RbBS3 (space group P21/c) by r2SCAN+rVV10 -> enthalpy of formation -0.86 eV/atom
TaCoSr4O8 (space group Cmmm, no. 65) by r2SCAN+U -> bulk modulus K 141 GPa
GeVO5P (space group P-1, no. 2) by r2SCAN+U -> magnetization M 0.00 μ_B/atom
Mo2AlKO8 (space group P-3m1, no. 164) by r2SCAN+rVV10 -> enthalpy of formation -2.45 eV/atom
MnNiCuO4(110) (space group P4122, no. 91) by r2SCAN+U -> surface energy γ 1.14 J/m^2
2H-WTe2 by r2SCAN+D4 -> magnetization M 0.00 μ_B/atom
BiZr5 (space group P-62m, no. 189) by r2SCAN -> mean atomic volume 23.4 Å³/atom
Y5Si4 (space group P41212, no. 92) by r2SCAN -> shear modulus μ 43 GPa, Young's modulus 109 GPa
β-Si3N4 (space group P63/m, no. 176), Mn atom occupying a Si lattice site by the study of a defect (r2SCAN, against HSE06's band edges) -> defect formation energy E_f (E_F at midgap, most favorable chemical potentials) 1.89 eV
Sc5O6 (space group C2/m, no. 12) by r2SCAN+rVV10 -> shear modulus μ 108 GPa, Young's modulus 268 GPa
La2SnTe (space group C2/c), (001) surface by the study of adsorption in HSE06+D4 (starting from r2SCAN+rVV10's structures) -> HSE06+D4 adsorption energy of hydrogen -0.23 eV
Mg4TeO7 (space group F-43m) by HSE06 -> theoretical bandgap energy 2.63 eV
Zr5RuSb2 (space group I4/mcm), interstitial O by r2SCAN -> E_b of one added O atom 5.41 eV, relaxation volume Ω_rel of an interstitial oxygen atom 8.3 Å^3, change in total magnetic moment of the cell on adding one O atom 0.00 μ_B
ThTlF5 (space group P21/c, no. 14) by r2SCAN -> ρ 7.65 g/cm^3, E_compound − E_competing phases -6 meV/atom, cohesive energy 5.52 eV/atom
Sm2Se3O9 (space group P-1, no. 2) by r2SCAN+D4 -> ρ 5.46 g/cm^3, E_compound − E_competing phases -28 meV/atom
Ta5W4 (space group I4/mmm) by r2SCAN -> bulk modulus K 245 GPa
Sc4Y3LaO12 (space group Pm, no. 6) by HSE06 -> theoretical E_g (direct) 6.19 eV, ρ 5.17 g/cm^3, E_compound − E_competing phases 31 meV/atom
CdI2-type HfSe2 by evGW0 -> theoretical bandgap energy 1.41 eV; vs expt.: band gap 1.31 eV (20 K, transmittance and thermoreflectance)
In2SnS (space group I-42d) by HSE06 -> theoretical E_g (direct) 0.27 eV, theoretical E_g (with SOC) 0.19 eV
Sn2CdMgP4(001) (space group I-4, no. 82) by r2SCAN -> surface energy γ 0.80 J/m^2
RuSc3C4 (space group Immm, no. 71) by r2SCAN -> bulk modulus K 193 GPa
CS14 (space group R-3m, no. 166) by the study of doping limits (r2SCAN+rVV10, against HSE06's band edges) -> E_C − E_F at the n-type doping limit 0.90 eV, VBM-referenced Fermi energy at the hole-doping limit -0.08 eV, larger of the n-type and p-type doping limits 0.90 eV
CdLaCsTe3 (space group Cmcm, no. 63) by r2SCAN -> high-frequency dielectric constant ε_∞ (r2SCAN) 5.85
Ga3Cu3Te4Se2 (space group C2, no. 5) by r2SCAN+rVV10 -> enthalpy of formation -0.38 eV/atom
Ag2ZnGeTe4 (space group I-4), face: (1 0 2) by a search for surface states (r2SCAN+rVV10) (remark: a narrow gap among heavy atoms, without spin-orbit coupling) -> theoretical part of the energy gap E_g taken up by surface states 0.00 eV, theoretical energy by which filled surface states extend into the bandgap 0.00 eV, theoretical in-gap extent of unoccupied surface states below the bulk CBM 0.00 eV
AgGeSiP3 (space group Cm, no. 8) by r2SCAN -> ρ 4.15 g/cm^3, E_compound − E_competing phases 22 meV/atom, cohesive energy 3.68 eV/atom
tetragonal HfSrO3 (space group I4/mcm, no. 140) by r2SCAN -> theoretical E_g (direct) 4.73 eV; vs expt.: HfSrO3 (Pnma): band gap 6.1 eV (film, spectroscopic ellipsometry)
SnCoU(11-21) (space group P-62m, no. 189) by r2SCAN -> energy of adsorption of H2O (r²SCAN meta-GGA) -0.78 eV, energy of adsorption of NH3 (r²SCAN meta-GGA) -0.99 eV, r²SCAN relative adsorption energy ΔΔE_ads(H2O − NH3) 0.212 eV
defect chalcopyrite Ga2ZnS4 by HSE06+D3 -> theoretical bandgap energy 3.69 eV
Ru2YBa3O9 (space group P63/mmc, no. 194) by r2SCAN -> bulk modulus K 130 GPa
ZnCu2SiTe2Se2 (space group C2, no. 5) by r2SCAN -> enthalpy of formation -0.34 eV/atom
Mn3Cu2O8 (space group C2/m, no. 12) by r2SCAN+U -> magnetization M 0.00 μ_B/atom